Calculated properties

LDA gives ordered Ga₀.₅Al₀.₅N (space group No. 156) (at 0.5 GPa) a calculated energy band gap of 2.72 eV.
PBE0@PBE predicts that Mg2SnSiN4 (space group C2) has a calculated energy band gap of 3.94 eV.
HSE06@PBE predicts that a two-dimensional (2D) nanosheet of GaS (on the lattice of GaSe) has a calculated energy band gap of 2.26 eV.
PBE+D3(BJ) predicts that Sb2SSeTe (space group R3m) (+1.5% biaxial strain in the (0001) plane, other dimensions held) has a calculated energy band gap of 0.47 eV.
LDA gives HfZr₂N₃ (space group No. 11) a calculated energy band gap of 0.00 eV.
LDA predicts that Sc₂In₂YAlN₆ (space group No. 8) has a calculated energy band gap of 1.61 eV.
Experimentally, MoSSe (P3m1) has an optical gap of 1.78 eV (film, 1 layer, 0 K, photoluminescence of the neutral exciton). r²SCAN gives MoSSe (space group No. 186) a calculated energy band gap of 0.79 eV.
In experiments on CoBr2 (P-3m1), the band gap is 3.0 eV (film, 1 layer, scanning tunnelling spectroscopy). LDA predicts that CoBr2 (space group P-3m1) (spins alternating (0001) planes) has a calculated energy band gap of 0.00 eV.
As measured, unstrained CdSe0.4Te0.6 (alloy) has a band gap of 1.32 eV (minimum of gap versus composition). HSE06 predicts that ordered CdSe₀.₄Te₀.₆ (space group No. 119) (+1.2% shear strain between [110] and [001]) has a calculated energy band gap of 1.42 eV.
HSE06 predicts that Mo2SSe3 (space group Pmn21) (-1.6% biaxial strain in the (001) plane) has a calculated energy band gap of 1.42 eV.
PBE gives TiWCP (space group No. 160) (+2.4% biaxial strain in the (10-10) plane) a calculated energy band gap of 0.00 eV.
As measured, NbAs (I41md) has a band gap of 0 eV (metallic, no gap). SCAN predicts that NbAs (space group P-6m2) has a calculated energy band gap of 0.00 eV.
r²SCAN gives GaAl₂ (space group No. 164) (+1.5% uniaxial strain along [0001]) a calculated energy band gap of 0.00 eV.
Measurements on MgZn2O3 (alloy, P63mc) find a band gap of 3.99 eV (film, optical transmission). HSE06@PBE gives MgZn₂O₃ (space group No. 44) a calculated energy band gap of 3.27 eV.
Experimentally, SrSnO3 (Pnma) has a band gap of 4.1 eV. PBE+D3(BJ) gives SrSnO3 (space group Imma) a calculated energy band gap of 1.96 eV.
HSE06@PBE predicts that InGaAl₄N₆ (space group No. 8) (-2.25% uniaxial strain along [100]) has a calculated energy band gap of 3.67 eV.
WC predicts that a two-dimensional (2D) nanosheet of SnSeTe (on the lattice of WSeTe) has a calculated energy band gap of 0.00 eV.
MS2 gives InGa₄AlN₆ (space group No. 156) (-3% uniaxial strain along [0001], other dimensions held) a calculated energy band gap of 1.36 eV.
Experiment gives Bi0.5Y0.5VO4 (alloy, I41/amd) a band gap of 2.7 eV (diffuse reflectance onset). r2SCAN0 predicts that YBiV₂O₈ (space group No. 82) has a calculated energy band gap of 4.55 eV.
PBE predicts that SnWO₅ (space group No. 107) has a calculated energy band gap of 2.24 eV.
LDA (VWN) gives RuPt (space group R-3m) (+1% biaxial strain in the (0001) plane) a calculated energy band gap of 0.00 eV.
In experiments on HfSiO4 (amorphous) at ambient pressure, the band gap is 6.0 eV. HSE06@PBE predicts that HfSiO₄ (space group No. 109) (at 5 GPa) has a calculated energy band gap of 5.36 eV.
LDA gives PbTiO₃ (space group No. 221) (on the lattice of PbSnO3) a calculated energy band gap of 1.58 eV.
HSE06@PBE gives In₈TeSSe₆ (space group No. 160) (-2% biaxial strain in the (0001) plane) a calculated energy band gap of 1.31 eV.
r²SCAN predicts that Fe₃Co₂Ni (space group No. 123) (+3% uniaxial strain along [001]) has a calculated energy band gap of 0.00 eV.
LDA predicts that ZrTiNb4N6 (space group C2) (at 9 GPa) has a calculated energy band gap of 0.00 eV.
HSE06 gives Mn₃IrP (space group No. 115) a calculated energy band gap of 0.00 eV.
HSE06@PBE gives Al₆P₅As (space group No. 21) a calculated energy band gap of 2.16 eV.
AM05 predicts that TaSbS₅ (space group No. 107) (at 20 GPa) has a calculated energy band gap of 0.00 eV.
optB88-vdW predicts that ordered GeSe₀.₂₅S₀.₇₅ (space group No. 6) has a calculated energy band gap of 0.39 eV.
PBE predicts that a two-dimensional (2D) nanosheet of HfSe₂ (+2.4% uniaxial strain in its plane, at right angles to a shortest lattice vector, other dimensions held) has a calculated energy band gap of 0.50 eV.
HSE06@PBE gives AlNO₄ (space group No. 82) a calculated energy band gap of 8.02 eV.